Simulation summary

1. Zr₄SiGe₇ (Cm, No. 8): PET-MAD-S 1.6 (machine-learned potential) isotropic aggregate VS 3.203 km s⁻¹, elastic-constant Debye temperature TD 401.7 K
2. zinc-blende gallium arsenide: PBEsol V/N 23 Å³/atom [experimental value: volume 22.59 Å³/atom (diffraction)]
3. SrMg₃S₄ (Cmmm, No. 65): BEEF-vdW electron effective mass m* 0.35 m0
4. GaAl₂As₃ (C222₁, No. 20): PBEsol (remark: doubtful) electron effective mass m* 0.14 m0